First-principles data

Y3NiCd2 (space group P-3m1) was studied in r2SCAN, where its D_calc equals 6.422 g/cc, its mean nearest-neighbour (NN) spacing equals 3.083 Å, its lattice parameter a equals 5.095 Å, its lattice constant c equals 6.330 Å and its mean bond length between the Ni site and its 8 nearest neighbours equals 3.101 Å.

HfTi2Pt4Sb4 (space group Ama2) was studied in HSE06, where its D_calc equals 10.81 g/cc, its mean nearest-neighbour (NN) spacing equals 2.622 Å, its lattice parameter a equals 8.801 Å, its unit-cell parameter b equals 8.800 Å and its lattice constant c equals 12.23 Å.

In experiments on Ba2UNiO6 (Fm-3m), a = 8.336 Å (experimental value quoted from Galasso). Within PBEsol, Ba2UNiO6 (space group Fm-3m) is found to have a D_calc of 7.892 g/cc, a mean nearest-neighbour (NN) spacing of 2.225 Å, a lattice parameter a of 8.251 Å and a mean bond length between the Ni site and its 6 nearest neighbours of 2.049 Å.

Within r2SCAN, In2Al2NAs3 (space group Cmmm) is found to have a D_calc of 5.899 g/cc, a mean nearest-neighbour (NN) spacing of 2.498 Å, a lattice parameter a of 7.645 Å, a unit-cell parameter b of 10.30 Å, a lattice constant c of 3.734 Å and a mean bond length between the N site and its 6 nearest neighbours of 2.464 Å.

Within PBEsol, V4MoSi3C8 (space group P3m1) is found to have a D_calc of 4.501 g/cc, a mean nearest-neighbour (NN) spacing of 1.910 Å, a lattice parameter a of 3.106 Å, a lattice constant c of 21.20 Å and a mean bond length between the V site and its 4 nearest neighbours of 1.936 Å.

Within r2SCAN, Sn6Ge7Pb3 (space group Pm) is found to have a D_calc of 6.216 g/cc, a mean nearest-neighbour (NN) spacing of 2.645 Å, a lattice parameter a of 7.650 Å, a unit-cell parameter b of 4.403 Å, a lattice constant c of 14.61 Å and a lattice parameter β (conventional cell) of 90.25 °.

Within HSE06, AgZn2GaS4 (space group Ama2) is found to have a D_calc of 4.338 g/cc, a mean nearest-neighbour (NN) spacing of 2.321 Å, a lattice parameter a of 7.688 Å, a unit-cell parameter b of 7.751 Å and a lattice constant c of 11.22 Å.

Measurements on CuAsSe (Pbcn) find a density of 5.5 g/cm³ (single crystal, measured density). CuAsSe (space group P2_1/m) was studied in r2SCAN, where its D_calc equals 6.665 g/cc, its mean nearest-neighbour (NN) spacing equals 2.438 Å, its lattice parameter a equals 3.668 Å, its unit-cell parameter b equals 3.601 Å, its lattice constant c equals 8.211 Å and its lattice parameter β (conventional cell) equals 92.54 °.